How well do first-principles methods describe C6H4Br2O2S (Cc)?

Volume
- calculated, r2SCAN+rVV10: 13.31 Å³/atom
- lab: 13.84 Å³/atom (173 K, diffraction)
- lab: 13.72 Å³/atom (100 K, diffraction)